Simulation summary

compound, symmetry, expt., theory, d(log moment)/d(log volume), bulk modulus [GPa]
Sr2ZrNbO6, P4/mmm, -, r²SCAN, 1.21, 175
MnNi2Pt8, C2/m, -, r²SCAN, 0.77, 229
Sc5Si2Sb, I4/mcm, -, r²SCAN, 0.10, 85.0
Nb4CrRu3, P4/mmm, -, r²SCAN, 5.38, 240
Sc2FeGa3, P63/mmc, -, r²SCAN, 1.15, 96.4
Zr3Co8Ga, R3m, -, r²SCAN, 1.67, 163
Ir2TiSi, Cmcm, -, r²SCAN, -2.91, 243
Ni9Zn2Sb, P4/mmm, -, r²SCAN, 1.28, 190
L12 TaCo3, -, -, r²SCAN, 1.30, 252
Zr3Co2Si4, C2/m, -, r²SCAN, 1.95, 163
TaMn2, Fd-3m, -, r²SCAN, 3.02, 135
BaCaPtAl, R3m, -, r2SCAN+rVV10, -3.09, 23.5
ScHf2Co3, P4/mmm, -, r²SCAN, 1.54, 136
Sr3Fe2GaO9, P-3m1, -, r2SCAN+U, 0.75, 152
CeBe13, Fm-3c, bulk modulus = 88.5 GPa (NaZn13 type), r²SCAN, 2.41, 106
Fe3Ni12Ge, P4/mmm, -, r²SCAN, 0.51, 211
Ti2IrIn, P4/mmm, -, r²SCAN, 1.44, 140
La2CuPtO6, C2/m, -, r²SCAN, 0.18, 142
CaIrO3 (calcium iridate), P6322, "CaIrO3 (Cmcm): bulk modulus = 181 GPa (single crystal, single-crystal compression to 8 GPa)", r²SCAN, 0.45, 110
NiPdPt2, P4/mmm, -, r²SCAN, 0.51, 229
La3Co2Si4, C2/m, -, r²SCAN, 7.98, 81.8
LaVOTe2, C2/m, -, r²SCAN, 0.59, 62.6
MnCu5Ga2, P4/mmm, -, r²SCAN, 0.43, 136
Ba3Ca2Bi3, P63/mcm, -, r2SCAN+rVV10, 0.00, 28.9
Ni7Cu, Fm-3m, -, r²SCAN, 0.77, 214
anti-Th3P4-type Yb4As3, -, -, r2SCAN+rVV10, 0.14, 62.0
CrRh, Pmma, -, r²SCAN, 1.47, 177
ordered Zr0.5Ti0.5Pd, P21/m, -, r²SCAN, 1.77, 140
Sr2CoScO6, C2/m, -, r2SCAN+U, 0.44, 161
Sr2FeWO6, P21/c, -, r2SCAN+U, -0.05, 140
Cr3Mn2Ga2, R-3m, -, r²SCAN, 0.93, 92.4
VFe11Si4, R-3m, -, r²SCAN, 2.26, 165